tetragonal Sr2CuTeO6 (space group I4/m, tetragonal) was studied in r²SCAN+rVV10, where its cell volume per atom equals 12.4 Å³ per atom. Experimentally, it has a volume of 12.49 Å³/atom (diffraction).
antiperovskite Sc3AlC (space group Pm-3m) was studied in r²SCAN+rVV10, where its cell volume per atom equals 18.1 Å³ per atom.
orthorhombic Zn2AsN3 (space group Cmc21, orthorhombic) was studied in HSE, where its cell volume per atom equals 11.5 Å³ per atom.
Within r²SCAN, monoclinic V2Cr2C3 (space group C2/m, monoclinic) is found to have a cell volume per atom of 9.8 Å³ per atom.
Within r²SCAN, rhombohedral NaCo4O8 (space group R-3m, rhombohedral) is found to have a cell volume per atom of 11.6 Å³ per atom.
Within r²SCAN, monoclinic ZrNb3N6 (space group P21/m, monoclinic) is found to have a cell volume per atom of 11.0 Å³ per atom.
Within r²SCANh, rhombohedral MgZnSn2(SO4)6 (space group R3, rhombohedral) is found to have a cell volume per atom of 13.2 Å³ per atom.
orthorhombic Sc6Rh2Al (space group Immm, orthorhombic) was studied in r²SCAN, where its cell volume per atom equals 20.7 Å³ per atom.
triclinic Cs12Pb11SiBr24Cl12 (space group P1, triclinic) was studied in r²SCAN, where its cell volume per atom equals 37.5 Å³ per atom.
orthorhombic GdO(NO2) (space group Aem2, orthorhombic) was studied in r²SCAN+rVV10, where its cell volume per atom equals 13.0 Å³ per atom.
Within r²SCAN+rVV10, monoclinic WGa31Sb8As24 (space group Cm, monoclinic) is found to have a cell volume per atom of 24.0 Å³ per atom.
triclinic MnAl7W12O48 (space group P1, triclinic) was studied in r²SCAN, where its cell volume per atom equals 15.4 Å³ per atom.
Within r²SCAN+rVV10, Sb3Te (space group Cmcm) is found to have a cell volume per atom of 30.6 Å³ per atom.
Within r²SCAN+U, Cr4RhSn3(PO4)8 (space group Cm) is found to have a cell volume per atom of 11.7 Å³ per atom.
Within r²SCAN, tetragonal ScNi2Si2 (space group I4/mmm, tetragonal) is found to have a cell volume per atom of 13.7 Å³ per atom.
Within r²SCAN, trigonal Ti6Zn2N (space group P-3m1, trigonal) (nonmagnetic calculation) is found to have a cell volume per atom of 14.7 Å³ per atom.
orthorhombic AlTi2O5 (space group Cmcm, orthorhombic) was studied in r²SCANh, where its cell volume per atom equals 10.8 Å³ per atom.
Within r²SCAN+rVV10, tetragonal HgCdSe2 (space group P-421m, tetragonal) is found to have a cell volume per atom of 27.9 Å³ per atom.
Within r²SCAN+rVV10, orthorhombic CsY2CuS4 (space group Cmcm, orthorhombic) is found to have a cell volume per atom of 23.9 Å³ per atom.
Within r²SCAN, monoclinic Mg16Ag40Sn8F (space group Cm, monoclinic) (nonmagnetic calculation) is found to have a cell volume per atom of 18.4 Å³ per atom.
Within HSE, trigonal NdHfSbO6 (space group P312, trigonal) is found to have a cell volume per atom of 14.0 Å³ per atom.
cubic Sr4Bi3 (space group I-43d, cubic) was studied in r²SCAN+rVV10, where its cell volume per atom equals 36.8 Å³ per atom. As measured, Sr4Bi3 (I-43d) has a volume of 36.81 Å³/atom (diffraction).
tetragonal MgAl2Po4 (space group I-4, tetragonal) was studied in r²SCAN+rVV10, where its cell volume per atom equals 34.9 Å³ per atom.
Within r²SCAN, cubic Nb3Be3C (space group Fd-3m, cubic) is found to have a cell volume per atom of 12.7 Å³ per atom.